According to HSE06, Co4Ni4AsP3 (space group I4mm) (at 2.5 GPa) has a volume of 11 Å³ per atom.
According to HSE06, Sc2Zr2FeRuCo2 (space group I4mm) has a volume of 16 Å³ per atom.
According to r2SCAN+SOC, CuIn<sub>3</sub>Sb<sub>2</sub>S<sub>2</sub> (space group P-4m2) has a volume of 28 Å³ per atom.
At the HSE06 level, rhombohedral CsGeCl3 (space group R3m) shows a volume of 34 Å³ per atom.
According to HSE06, LuCuSi (space group P6<sub>3</sub>mc) ((0001) plane strained biaxially by +2%) has a volume of 18 Å³ per atom. Measurements on unstrained LuCuSi (P63/mmc) find a volume of 17.33 Å³/atom (diffraction).
According to r²SCAN, SnGeO4 (space group I-4m2) has a volume of 12 Å³ per atom.
According to sX-LDA, NaSbTe2 (space group P4mm) has a volume of 30 Å³ per atom.
At the LDA level, Ba<sub>2</sub>RuZnN (space group P4/mmm) shows a volume of 24 Å³ per atom.
According to optB88-vdW, TaTiVCu (space group Ama2) has a volume of 15 Å³ per atom.
At the HISS level, TaNb<sub>2</sub>Sb<sub>3</sub> (space group Imm2) shows a volume of 21 Å³ per atom.
At the GGA-PBEsol level, Ti3Pt (space group Pm-3n) (+1% biaxial strain in the (111) plane) shows a volume of 16 Å³ per atom. As measured, unstrained Ti3Pt (Pm-3n) has a volume of 15.91 Å³/atom (diffraction).
According to r2SCAN+SOC, Cd<sub>4</sub>Se<sub>3</sub>Te (space group Cmmm) has a volume of 24 Å³ per atom.
At the r²SCAN level, Ca<sub>2</sub>Fe<sub>2</sub>OS<sub>2</sub>F<sub>2</sub> (space group I4/mmm) shows a volume of 15 Å³ per atom.
At the optB88-vdW level, vulcanite copper monotelluride (space group Pmmn) ((001) plane strained biaxially by +4.5%) shows a volume of 25 Å³ per atom. Experimentally, unstrained CuTe (Pmmn) has a volume of 21.37 Å³/atom (diffraction).
At the GGA-PBEsol level, La<sub>6</sub>MoO<sub>12</sub> (space group R-3) shows a volume of 16 Å³ per atom.
At the rVV10 level, SnSeTe (space group P-3m1) (-1.5% biaxial strain in the (0001) plane) shows a volume of 29 Å³ per atom.
At the HSE06 level, Mg<sub>3</sub>HfPd<sub>4</sub> (space group P4/mmm) shows a volume of 17 Å³ per atom.
According to TM, Y<sub>3</sub>CuPd<sub>2</sub>In<sub>3</sub> (space group P-6) has a volume of 21 Å³ per atom.
At the r²SCAN level, Rb6OPo2 (space group P-3m1) shows a volume of 39 Å³ per atom.
According to MS1, Al<sub>8</sub>NP<sub>7</sub> (space group P-4m2) has a volume of 19 Å³ per atom.
According to GGA-PBEsol, Ga2NAs (space group P3m1) (+1% biaxial strain in the (11-20) plane) has a volume of 17 Å³ per atom.
At the SevenNet-l3i5 (machine-learned potential) level, MgZn2P2 (space group P-3m1) shows a volume of 18 Å³ per atom.
At the rev-vdW-DF2 level, GeSiC<sub>2</sub> (space group P-6m2) (at 3 GPa) shows a volume of 14 Å³ per atom.
According to GFN1-xTB (tight binding), 3R-tungsten diselenide ((0001) plane strained biaxially by -0.5%) (remark: doubtful: it relaxed to a cell whose proportions differ from the given one's by over 8%) has a volume of 19 Å³ per atom. In the lab, unstrained WSe2 (P63/mmc) shows a volume of 20.26 Å³/atom (diffraction).